First-principles data

compound & space group & measured & theory & remark & V/N [Å3/atom] \\
\hline
Pt12Si3Ge & P-42m & - & DFT (PBEsol) & - & 15 \\
KPtO6I & P312 & - & HSE06 hybrid DFT & - & 16 \\
Cu2Ge & P4/nmm & - & MACE-MPA-0 (machine-learned potential) & - & 14 \\
SrBi2S6 & P-31m & - & TM & - & 28 \\
TlHgInCl6 & P312 & - & r2SCAN meta-GGA & - & 31 \\
SrSnO3 (strontium tin oxide) & R-3c & SrSnO3 (Pnma): volume 13.07 Å³/atom (diffraction) & r2SCAN meta-GGA & - & 13 \\
Zr2CoNiPd2Ge3 & Amm2 & - & HSE06 hybrid DFT & - & 15 \\
SrCaAg & C2/m & - & r2SCAN meta-GGA & - & 35 \\
CrMn2Ni & Fm-3m & - & DFT (PBEsol) & doubtful & 11 \\
Cs4Cl3Br & I4/mmm & - & HSE06 hybrid DFT & - & 45 \\
NpSb & Fm-3m & volume 30.58 Å³/atom (diffraction) & r2SCAN meta-GGA & - & 31 \\
HfZrAg & P4/mmm & - & r²SCAN+SOC & - & 21 \\
ZnAuAg3 & Cm & - & r2SCAN meta-GGA & - & 17 \\
Ba2CaCu2ZnO6 & P4/mmm & - & r2SCAN meta-GGA & - & 15 \\
Mg2La2BiSbO & Cmcm & - & r2SCAN meta-GGA & - & 24 \\
YLuHf4C3N3 & P2/m & - & r2SCAN meta-GGA & - & 13 \\